{"formula": "Hf3Nb2C5", "sg": "No. 166", "case": "under 5 GPa pressure", "xc": "LAK", "density of states within about 0.2 eV of the Fermi level [states/eV per atom]": 0.263}
{"formula": "α-NaFeO2-type KBiS2", "case": "P2/m-type order, 50% pairs of dissimilar atoms", "xc": "r2SCAN meta-GGA", "energy relative to the R-3m order [meV/atom]": 0.000}
{"formula": "ZnGeNAs", "sg": "No. 156", "xc": "DFT (PBEsol)", "volume [Å³ per atom]": 16.8}
{"formula": "AlRhCu2", "sg": "No. 10", "case": "in the AlAgCu2 lattice", "xc": "DFT (PBE)", "mean distance to the nearest neighbour [Å]": 2.691, "mean distance from the Rh site to its 12 nearest neighbours [Å]": 2.725}
{"formula": "WReS2Te2", "sg": "P3m1", "xc": "LAK", "remark": "doubtful: it includes the strain energy of another functional's geometry", "energy of formation [eV per atom]": -0.13}
{"formula": "Sr2NbTiO6", "sg": "No. 123", "xc": "DFT (PBEsol)", "density of states within about 0.2 eV of the Fermi level [states/eV per atom]": 0.194}
{"formula": "bcc Fe", "case": "(001)-plane biaxial strain: +3%, cell clamped out of plane", "xc": "DFT (PBEsol)", "net moment [μB per atom]": 2.25, "lab value": "unstrained Fe (Im-3m): saturation moment per atom 2.22 μB (from saturation magnetisation)"}
{"formula": "Zr3Sn3N8", "sg": "R3", "xc": "DFT (PBE)", "volume [Å³ per atom]": 15.9}
{"formula": "Ag3Zn", "sg": "No. 221", "xc": "PET-OMAD-S (machine-learned potential)", "longitudinal speed of sound in a polycrystal [km/s]": 3.970, "transverse speed of sound in a polycrystal [km/s]": 1.915, "elastic Debye temperature [K]": 254.9}
{"formula": "Na4BaCS", "sg": "No. 187", "xc": "DFT (PBEsol)", "computed band gap [eV]": 0.00}
{"formula": "WMoS4", "sg": "No. 6", "case": "under biaxial strain of +1% in the (001) plane", "xc": "DFT-LDA", "hole mass (harmonic mean over directions) [m_e]": 0.629, "energy relative to the unstrained cell [meV/atom]": 3.001, "mean in-plane stress, positive in tension [GPa]": 2.941}
{"formula": "Sn2GaNbO6", "sg": "P4/mmm", "xc": "mBJ", "remark": "doubtful", "mean electron mass [electron masses]": 0.52}
{"formula": "BaSrHf2O6", "sg": "No. 123", "case": "uniaxial strain ∥ [110]: +2.4%, transverse dimensions constant", "xc": "PET-OMat-S (machine-learned potential)", "energy relative to the unstrained cell [meV/atom]": 7.009, "uniaxial stress, positive in tension [GPa]": 6.571}
{"formula": "Si5Ge2CSn2", "sg": "No. 44", "case": "under 6 GPa pressure", "xc": "DFT (PBEsol)", "lattice constant a [Å]": 3.768, "lattice constant b [Å]": 3.792, "lattice constant c [Å]": 27.32, "density [g/cm³]": 4.553, "mean distance to the nearest neighbour [Å]": 2.268, "shortest distance from Ge to its first shell of neighbours [Å]": 2.321}
{"formula": "Ni2Te3O9", "sg": "No. 176", "xc": "PBE+U", "largest spin moment on one atom [μB]": 1.620}
{"formula": "CdSbS2Br", "sg": "No. 12", "case": "uniaxial strain ∥ [100]: +3%, transverse dimensions constant", "xc": "r2SCAN meta-GGA", "mean distance to the nearest neighbour [Å]": 2.595, "shortest distance from S to its first shell of neighbours [Å]": 2.468, "longest distance from S to its first shell of neighbours [Å]": 3.041}
{"formula": "B2 CoAl", "case": "under 15 GPa pressure", "xc": "DFT (PBE)", "remark": "without LO-TO splitting", "top optical phonon [cm⁻¹]": 371}
{"formula": "MgSiO3", "sg": "No. 155", "case": "+2.4% axial strain in the [1-100] direction", "xc": "DFT (PBE)", "mean electron mass [electron masses]": 0.37}
{"formula": "AgPO3", "sg": "Fd-3m", "xc": "r2SCAN meta-GGA", "bulk modulus [GPa]": 233}
{"formula": "S", "sg": "No. 152", "xc": "DFT-LDA", "shear modulus (Hill average) [GPa]": 11.81, "Young's modulus (Hill average) [GPa]": 30.39, "elastic constant C11 [GPa]": 21.49, "elastic constant C12 [GPa]": 9.66, "elastic constant C13 [GPa]": 23.24, "lab value": "S (Fddd): Young's modulus 19.4 GPa; S (amorphous, glassy): shear modulus 2.1 GPa (273 K)"}
{"formula": "Y2Sc4InN7", "sg": "No. 8", "xc": "PET-OMAD-S (machine-learned potential)", "volume [Å³ per atom]": 12.2}
{"formula": "Cu6AlGe", "sg": "No. 25", "xc": "DFT (PBEsol)", "density [g/cm³]": 8.261, "mean distance to the nearest neighbour [Å]": 2.557, "lattice constant a [Å]": 4.164, "lattice constant b [Å]": 5.170, "lattice constant c [Å]": 4.490, "mean distance from the Ge site to its 12 nearest neighbours [Å]": 2.578}
{"formula": "TiHfO4", "sg": "No. 65", "case": "(001)-plane biaxial strain: +1.6%, cell clamped out of plane", "xc": "HSE06 hybrid DFT", "computed band gap [eV]": 3.63, "lab value": "TiHfO4 (orthorhombic, Pbcn): optical gap 3.42 eV (film, as deposited, indirect allowed transition, XPS Hf:Ti 0.48:0.52, optical absorption)"}
{"formula": "InGaN2", "sg": "No. 8", "case": "-1.6% axial strain in the [100] direction", "xc": "PBE0@PBE", "computed band gap [eV]": 1.88, "lab value": "In0.5Ga0.5N (alloy, wurtzite, P63mc): band gap 1.75 eV (film, 295 K, optical absorption)"}